Calculated properties

Task: estimate the DFT-PBEsol result for ordered Ga0.75Al0.25N (Pm) (Pm ordering, 42% unlike pairs).
Answer: mean atomic volume 11.1 Å^3/atom

Task: estimate the DFT-PBEsol result for PbTaP2Cl (Ima2).
Answer: mean atomic volume 22.3 Å^3/atom

Q: What does DFT-PBE give for CdGeNBi (P3m1)?
A: The mean atomic volume is 24.1 Å^3/atom.

Q: What does MACE-MPA-0 (machine-learned potential) give for Sr2TiSnO6 (I4/m) (uniaxially strained by +1.6% along [100], zero transverse strain) (remark: without LO-TO splitting)?
A: The ω_max(Γ) is 727 cm⁻¹.

Q: What does DFT-PBE give for Y6Co5In2Ga15 (C2/m)?
A: The lattice parameter a is 15.63 Å, the unit-cell parameter b is 4.238 Å, the unit-cell parameter c is 15.57 Å and the conventional-cell β is 102.8 deg.

Q: What does rev-vdW-DF2 give for ordered W0.25Mo0.75Se0.25Te1.75 (P3m1) (uniaxially strained by +3% along [11-20], zero transverse strain)?
A: The calculated band gap is 0.26 eV.

Q: What does r²SCAN+rVV10 give for akimotoite (magnesium metasilicate) (R-3) (under uniaxial strain of +1% in the [0001] direction) (remark: without LO-TO splitting)?
A: The ω_max(Γ) is 795 cm⁻¹.
In the lab, unstrained MgSiO3 (R-3) shows a highest zone-centre phonon of 802 cm⁻¹ (powder, 293 K, Raman spectroscopy).

Task: estimate the DFT-PBEsol result for SrPbTi2O6 (Pmm2) (+0.8% biaxial strain in the (100) plane).
Answer: lowest Γ-point phonon frequency excluding acoustic modes (imaginary reported as negative) 65.05 cm⁻¹, mean high-frequency relative permittivity 6.607 and zero-frequency electronic refractive index (directional average) 2.570
In experiments on Pb0.5Sr0.5TiO3 (alloy), the refractive index is 2.27 (film, at 532 nm).

Q: What does DFT-PBEsol give for MnFe2Co4Ni5 (Pmmm) (under uniaxial strain of +1.2% in the [001] direction)?
A: The lattice parameter a is 3.480 Å, the unit-cell parameter b is 3.482 Å, the unit-cell parameter c is 10.50 Å, the theoretical density is 9.084 g/cc, the mean nearest-neighbor separation is 2.458 Å and the min. Fe–1NN distance is 2.452 Å.

Q: What does rev-vdW-DF2 give for Cu3Fe3SSe5 (P3m1)?
A: The net spin moment is 0.62 μB per atom.

Task: estimate the DFT-PBE result for InGaAlP3 (Imm2).
Answer: mean atomic volume 22.6 Å^3/atom

Task: estimate the DFT-r2SCAN result for cadmium(II) sulfide (P-6m2) (remark: doubtful: it includes the strain energy of another functional's geometry).
Answer: ΔE relative to the WZ phase 309.9 meV per atom

Q: What does optB86b-vdW give for HfZrCN (P2/m)?
A: The electronic DOS in a window of about ±0.2 eV centered on the Fermi energy is 0.256 states/eV per atom.

Q: What does DFT-PBEsol give for Na2SnWO6 (R-3) (remark: without LO-TO splitting)?
A: The ω_max(Γ) is 896 cm⁻¹.

Task: estimate the DFT-PBEsol result for cubic BaCl2 (Fm-3m) (+1% uniaxial strain along [001]).
Answer: theoretical density 3.628 g/cc, mean nearest-neighbor separation 3.140 Å, min. Cl–1NN distance 3.140 Å, maximum first-shell Cl–neighbour separation r_max 3.140 Å and average transverse strain -0.282 %
As measured, unstrained BaCl2 (Pnma) has a density of 3.86 g/cm³ (anhydrous).

Q: What does PBE0@PBE give for an ultrathin sheet of ordered In0.5Ga0.5Se0.5Te0.5 (isotropic in-plane strain of -1.2%)?
A: The calculated band gap is 1.75 eV.

Q: What does DFT-PBE give for lead titanium oxide (P4mm) (remark: doubtful: it relaxed to a cell whose proportions differ from the given one's by over 8%)?
A: The mean atomic volume is 13.9 Å^3/atom.
Experimentally, PbTiO3 (P4mm) has a volume of 12.62 Å³/atom (298 K, diffraction).

Q: What does r²SCAN+D3(BJ) give for BaAlSi (P-6m2) (-1.5% biaxial strain in the (0001) plane)?
A: The calculated band gap is 0.00 eV.

Task: estimate the DFT-PBE result for Ti4Cu5Ni (P4/mmm) (cell parameters taken from Ti4Co5Ni) (remark: doubtful).
Answer: net spin moment 0.28 μB per atom

Task: estimate the PET-OMat-S (machine-learned potential) result for Re3Mn3In2C2 (Pmmm) (remark: not the ground state).
Answer: incompressibility 152 GPa

Q: What does DFT-r2SCAN give for NbReMo2Se8 (Imm2)?
A: The calculated band gap is 0.74 eV.

Q: What does DFT-r2SCAN give for hafnium monosilicide (Cmmm) (remark: without LO-TO splitting)?
A: The ω_max(Γ) is 319 cm⁻¹.

Task: estimate the MACE-MPA-0 (machine-learned potential) result for MnFeCoSi (F-43m).
Answer: lowest Γ-point phonon frequency excluding acoustic modes (imaginary reported as negative) 200.4 cm⁻¹

Q: What does PBEsol+SOC give for cubic cadmium(II) fluoride (under uniaxial strain of -3% in the [110] direction)?
A: The effective mass of electrons is 0.37 m₀.
In experiments on unstrained CdF2 (Fm-3m), the electron mass is 0.4 m_e.